DFT results

PbO₂ (lead dioxide) (I4₁/amd)
functional: WC
theoretical bandgap energy: 0.0 eV
measured: PbO2 (β, P42/mnm): optical gap = 1.7 eV

YScO₄ (Cm), biaxially strained by -1% in the (010) plane
functional: DFT (r2SCAN)
static dielectric constant: 13

In₄NP₂Bi (Pmm2)
functional: PET-OMAD-S (machine-learned potential)
remark: without LO-TO splitting
maximum zone-center phonon frequency (no LO-TO splitting): 394 cm-1

AgPbAsO4 (P-1)
functional: DFT (r2SCAN)
static dielectric constant: 15

Sc₂IrNi₃ (R-3m)
functional: optB88-vdW
theoretical bandgap energy: 0.0 eV

Hf₁₀ZnCd (I4/mmm)
functional: r2SCAN+SOC
formation energy per atom: 0.0 eV atom⁻¹

OsPdP (F-43m), using the OsPdAs cell parameters
functional: hybrid DFT (HSE06)
theoretical bandgap energy: 0.0 eV

BeHF (I212121), -1% biaxial strain in the (100) plane
functional: DFT (r2SCAN)
maximum first-shell bond length around fluorine: 1.546 Å
out-of-plane strain normal to (100): -0.013 %

NaTlSe₂S (Cm)
functional: SG4
compression modulus: 21 GPa

Sc₂CoIn (P4/mmm)
functional: PET-OMat-S (machine-learned potential)
compression modulus: 85 GPa

CuC₂N₃ (copper(I) dicyanamide) (Cmcm)
functional: DFT (LDA)
theoretical E_g (direct): 1.914 eV

AuZn5 (P-62m)
functional: PET-OMAD-S (machine-learned potential)
lowest optical phonon frequency at Γ (imaginary shown as negative): 81.46 cm-1

Cd₂Hg₂SSe₃ (P3m1)
functional: HISS+SOC
average electron effective mass: 0.08 mₑ

Ni₃PdZn₈ (Pm-3m)
functional: DFT (PBEsol)
compression modulus: 106 GPa

CuFeS₂ (copper iron sulfide) (C2)
functional: DFT (r2SCAN)
DOS near E_F (about ±0.4 eV): 0.817 states/eV per atom

Ag₄TeS₇ (P1)
functional: DFT (PBEsol)
formation energy per atom: 0.0 eV atom⁻¹

2H-cuprous aluminate, biaxially strained by +0.8% in the (10-10) plane
functional: MACE-MPA-0 (machine-learned potential)
total energy per atom referenced to zero strain: 1.645 meV atom⁻¹
direction-averaged in-plane stress σ_ip (positive for tension): 3.141 GPa

RbY2TlSe4 (P-6m2)
functional: DFT (PBEsol)
long-wavelength index of refraction (isotropic average): 2.621
birefringence (n_e − n_o): -0.168

In₂Bi₃SbTe₂ (P1)
functional: DFT (PBEsol)
average distance between Bi and its 6 nearest neighbours: 3.212 Å

reidite (zirconium silicate)
functional: rigid-ion Morse (force field)
atomic volume: 10 Å³ per atom
measured: volume = 10.09 Å³/atom (diffraction)

Ca₂BiBr (R-3m), +2% uniaxial deformation along [0001], cell otherwise fixed
functional: DFT (r2SCAN)
total energy per atom referenced to zero strain: 1.435 meV atom⁻¹
applied uniaxial stress (σ > 0 for tension): 0.692 GPa

InSiP (R3m)
functional: DFT (PBEsol)
formation energy per atom: -0.1 eV atom⁻¹

PrIrPt (Imma)
functional: DFT (r2SCAN)
atomic volume: 19 Å³ per atom

SrCuSi (P-6m2)
functional: OFR2
DOS near E_F (about ±0.2 eV): 0.556 states/eV per atom
average Fermi velocity: 5.176 10⁵ m/s